Computed values

| crystal | space group | case | theory | remark | result | expt. |
|---|---|---|---|---|---|---|
| Cr | - | (111) film, about 7 Å thick, with Mn for the outermost Cr | PBEsol | doubtful | E_vac − EF 4.2 eV | - |
| NbWSe2S2 | P3m1 | neutral Se vacancy (next to 3 W), 24-atom cell, from the pure elements | SevenNet-0 (machine-learned potential) | doubtful: it includes the strain energy of another functional's geometry | energy of formation 2.9 eV | - |
| BiVP2Br2 | Pm, no. 6 | neutral antisite Bi on the vanadium sublattice, 24-atom supercell, elemental reference states | SevenNet-0 (machine-learned potential) | doubtful: it includes the strain energy of another functional's geometry | energy of formation 1.2 eV | - |
| Hf3N2O3 | Cmcm, no. 63 | C incorporated on the N sublattice, 12.5% C doping | PBEsol | doubtful | total spin moment per cell 1 μ_B; maximum local spin moment 0.369 μ_B | - |
| HfNbS4 | P-3m1, no. 164 | Sc incorporated on the Hf sublattice, substituted fraction x = 1/4 | PET-OMAD-S (machine-learned potential) | doubtful: it includes the strain energy of another functional's geometry | energy of substitution 0.3 eV | - |
| ordered Sn0.2Si0.8 | Cm, no. 8 | neutral Sn vacancy (site 1 of 2), calculated in a cell of 30 atoms | PBE | - | calculated occupied-unoccupied gap 0.000 eV | - |
| Zn2SSe | P63mc | (10-10) surface, 3.4 Å film | PBE | - | mean distance to the closest neighbouring atom 2.298 Å; geometric slab thickness excluding atomic radii 2.724 Å; separation of the closest pair of atoms 2.259 Å | - |
| Sr2BrCl2I | P-6m2, no. 187 | - | PET-OMAD-S (machine-learned potential) | - | maximum zone-centre vibrational frequency of the computational cell 183.7 cm^-1 | - |
| BAs | P-6m2, no. 187 | - | HSE06@PBE | - | calculated VBM–CBM gap 0.9 eV | BAs (zincblende, F-43m): band gap = 1.83 eV (single crystal, UV-Vis transmission) |
| defect chalcopyrite HgGa2Se4 | I-4, no. 82 | Ti incorporated on the Ga sublattice (site 1 of 2), 25% Ti doping | HSE06 | - | calculated occupied-unoccupied gap 0.800 eV; total spin moment per cell 0.999 μ_B; maximum local spin moment 0.852 μ_B | - |
| Hf8AlGe3 | P422 | - | PET-OMat-S (machine-learned potential) | - | ΔEf -0.6 eV atom⁻¹ | - |
| tetragonal CrB (110) | - | 4.1 Å thick layer | LDA | - | E_vac − EF 5.4 eV | CrB (Cmcm): work function = 3.03 eV (298 K) |
| PbCdS2 | R-3m, no. 166 | In incorporated on the Pb sublattice, substituted fraction x = 1/7 | rSCAN | doubtful: it includes the strain energy of another functional's geometry | energy of substitution 0.5 eV | - |
| CaZn2Sb2 (10-11) | P-3m1, no. 164 | 6.9 Å thick layer | PBE | - | mean distance to the closest neighbouring atom 2.750 Å; geometric slab thickness excluding atomic radii 4.218 Å; separation of the closest pair of atoms 2.607 Å | - |
| CuS | - | nanosheet | PBE+D2 | - | E_vac − EF 4.8 eV | - |
| GaAl2AsSb2 | P1 | neutral Ga interstitial, 24-atom cell, from the pure elements | r²SCAN | doubtful: it includes the strain energy of another functional's geometry | energy of formation 1.9 eV | - |
| ordered Zr0.5Ti0.5Si2 | Pmmn, no. 59 | - | r²SCAN | - | DOS within ~0.4 eV of EF 0.233 states/eV per atom | - |
| In2GaAlN4 (010) | Cm, no. 8 | 5.0 Å thick layer | PBE | - | surface energy γ 1.5 J/m2 | - |
| Ni | - | (0001) thin film, approximately 12 Å thick, with Co on the outermost Ni sites | r²SCAN | - | calculated VBM–CBM gap 0.0 eV | - |
| Li2Bi2Se3S | Imm2, no. 44 | - | RPBE | - | calculated minimum direct band gap 0.694 eV | - |
| CoNiSi4 | P4/nmm | (100) surface, 5.6 Å film | PBEsol | - | mean distance to the closest neighbouring atom 2.286 Å; geometric slab thickness excluding atomic radii 3.844 Å; separation of the closest pair of atoms 2.259 Å | - |
| HfZrBr4Cl4 | P2 | - | MACE-MPA-0+D3(BJ) (machine-learned potential) | - | average volume per atom 30 Å³/atom | - |
| ordered CdS0.75Se0.25 | P3m1, no. 156 | Au incorporated on the Cd sublattice (site 4 of 4), 25% Au doping | r²SCAN | doubtful | total spin moment per cell 0.162 μ_B; maximum local spin moment 0.061 μ_B | - |
| Mg2SnZn3S3Se3 | P31m, no. 157 | - | PET-OMat-S+D3(BJ) (machine-learned potential) | - | average volume per atom 24 Å³/atom | - |
| chalcopyrite MgGeP2 (110) | - | 8.2 Å thick layer | HSE06@PBE | - | calculated minimum direct band gap 1.803 eV | bulk MgGeP2 (sphalerite, F-43m): band gap = 2.0 eV |
| PdPtGe | P1, no. 1 | - | PBEsol | - | DOS within ~0.4 eV of EF 0.225 states/eV per atom | - |
| Li6CdTl5 | P3m1, no. 156 | Ge incorporated on the Tl sublattice (site 5 of 5), substituted fraction x = 1/15 | PBE | - | DOS within ~0.4 eV of EF 0.362 states/eV per atom | - |
| MgTe | - | (10-10) thin film, approximately 12 Å thick, with S on the outermost Te sites | PBE+D3(BJ) | - | E_vac − E_CBM 3.4 eV | - |
| MnP-type VAs | - | - | PBE | - | lattice parameter a 5.867 Å; length of lattice vector b 3.343 Å; c 6.278 Å; mass per unit volume 6.790 g/cm³; mean distance to the closest neighbouring atom 2.437 Å; separation of the closest pair of atoms 2.437 Å | a = 5.85, b = 3.366, c = 6.289 Å (powder X-ray diffraction, on the paper's own axes), density = 6.28 g/cm³ |
| wolframite-type ScTaO4 | - | Ca incorporated on the Sc sublattice, substituted fraction x = 1/4 | r²SCAN | - | total spin moment per cell 1 μ_B; maximum local spin moment 0.176 μ_B | - |
| AlB2-type CaGa2 (11-20) | P6/mmm, no. 191 | 6.5 Å thick layer | r²SCAN | - | calculated VBM–CBM gap 0.0 eV | - |
| ordered Mg0.5Zn0.5O (11-20) | R3m, no. 160 | 6.5 Å thick layer | PBE+D3(BJ) | doubtful: it includes the strain energy of another functional's geometry | surface energy γ 1.5 J/m2 | - |